Simulation summary

Task: estimate the HSE06 result for Na2HgCl4 (Pbam, orthorhombic).
Answer: theoretical energy gap 3.60 eV

Q: What does HSE06 give for KCaSb (P4/nmm)?
A: The theoretical energy gap is 2.20 eV.

Task: estimate the r2SCAN result for cubic CsLiMoO4.
Answer: theoretical energy gap 4.96 eV
When it is measured, the optical gap is 4.2 eV (single crystal, optical absorption edge).

Q: What does HSE06 give for CuAlI4 (I-4)?
A: The theoretical energy gap is 3.84 eV.